Calculated properties

DD-RSH-CAM predicts that C6H2F4 (space group P21/c) (at 8 GPa) has a calculated minimum direct band gap of 7.085 eV.

HSE12s gives orthorhombic triuranium octaoxide (space group Cmmm) (starting from the C222 structure) (remark: doubtful: it includes the strain energy of another functional's geometry) a ΔE relative to Cmmm of 0.01 meV/atom.

r²SCAN gives CoAgCu6 (space group P2/m) a formation enthalpy of 0.14 eV/atom.

PET-OMat-S (machine-learned potential) predicts that monoclinic AsCuKRb (space group P21/m) has a bulk modulus B of 19 GPa.

LDA predicts that rhombohedral GaSe2Ta2 (space group R-3m) has a D(E) averaged from about 0.2 eV below to about 0.2 eV above E_F of 0.442 states/eV per atom.

optB86b-vdW gives CrPtPd6 (space group P4/mmm) a D(E) averaged from about 0.2 eV below to about 0.2 eV above E_F of 1.458 states/eV per atom, an electron spin polarization in an energy window around E_F of 37.96 % and a maximum atom-resolved spin moment of 2.744 μB.

r²SCAN predicts that orthorhombic Ga2NbO4 (space group Imma) has a calculated band gap E_g of 0.00 eV.

r²SCAN predicts that rhombohedral ordered Cd0.75Mg0.25Se (space group R3m) has a C13 of 35.42 GPa, a C33 of 81.65 GPa, a C44 of 13.65 GPa, a polycrystalline Poisson's ratio ν (Hill average) of 0.360, a polycrystalline P-wave velocity of 3.797 km s⁻¹ and a speed of sound (shear waves, polycrystal) of 1.778 km s⁻¹.

EAM (force field) predicts that orthorhombic CoTaTi (space group Fmmm) ((010) plane strained biaxially by +3%) has a strain energy of 17.18 meV/atom and an average in-plane normal stress (+ tensile, − compressive) of 5.673 GPa.

BEEF-vdW gives TiCo (space group Pnma) a D(E) averaged from about 0.2 eV below to about 0.2 eV above E_F of 0.883 states/eV per atom.

SevenNet-l3i5 (machine-learned potential) gives tetragonal AgIn3P2Te2 (space group P-4m2) a C44 of 20.53 GPa, a polycrystalline Poisson's ratio ν (Hill average) of 0.311, a polycrystalline P-wave velocity of 3.603 km s⁻¹, a speed of sound (shear waves, polycrystal) of 1.886 km s⁻¹ and an elastic-constant Debye temperature T_D of 201.0 K.

LDA predicts that hexagonal AgPt5 (space group P-62m) (remark: doubtful: it includes the strain energy of another functional's geometry) has a formation enthalpy of 0.09 eV/atom.

PBEsol predicts that CaIn2SiO6 (space group Cc) (-1.2% biaxial strain in the (001) plane) (remark: doubtful) has a hole effective mass (harmonic mean over directions) of 2.087 m₀.

PBEsol gives rhombohedral F6InTl (space group R-3) (same cell size and shape as BiTlF6) (remark: doubtful: it relaxed to a cell whose proportions differ from the given one's by over 8%) a bulk modulus B of 11 GPa.

HSE06+D3 gives orthorhombic ordered TiI2.5Br0.5 (space group Amm2) ((001) plane strained biaxially by +3%) a calculated minimum direct band gap of 1.611 eV, a strain energy of 5.972 meV/atom and an average in-plane normal stress (+ tensile, − compressive) of 0.976 GPa.

When unstrained CuNbO3 (C2/m) is measured, the smallest direct gap is 2.09 eV (powder, diffuse reflectance). PBEsol gives monoclinic CuNbO3 (space group P21/c) ((100) plane strained biaxially by +0.8%) a calculated minimum direct band gap of 0.801 eV.

In experiments on CoCl2 (hexagonal, R-3m), the density is 3.36 g/cm³ (298 K). r2SCAN+rVV10 predicts that cubic cobalt(II) chloride (space group Fm-3m) (remark: not the ground state) has a volumetric mass density of 3.844 g/cm3, a mean nearest-neighbour (NN) spacing of 2.631 Å, an a of 6.076 Å and a minimum distance from Co to any other atom of 2.631 Å.

r²SCAN gives triclinic Mg4S4SeZn (space group P1) a V/N of 22.6 Å^3/atom.

WC predicts that AgHgSI (space group Pmma) (+1.6% biaxial strain in the (001) plane) (remark: doubtful) has a hole effective mass (harmonic mean over directions) of 1.256 m₀.

PBEsol predicts that tetragonal yttrium oxytelluride (space group I4/mmm) (same cell size and shape as U2O2Te) has a mean nearest-neighbour (NN) spacing of 2.448 Å and a mean Y-site bond distance (CN = 4) of 2.217 Å.

mBJ gives orthorhombic cadmium hexafluorozirconate (space group Cmme) (remark: doubtful) an electron band mass of 8.89 m₀.

HSEsol+SOC gives tetragonal ordered Hf0.2Zr0.8Zn (space group P4/mmm) (under uniaxial strain of -0.8% in the [100] direction) a calculated band gap E_g of 0.00 eV.

PET-OMAD-S (machine-learned potential) predicts that trigonal Cd6Hg2S7Se (space group P3m1) (+2% equibiaxial strain in (11-20), other strain components zero) has a strain energy of 7.781 meV/atom and an average in-plane normal stress (+ tensile, − compressive) of 2.374 GPa.

r2SCAN+D3(BJ) predicts that rhombohedral xenon (space group R-3m) (at 4 GPa) has a V/N of 42.1 Å^3/atom.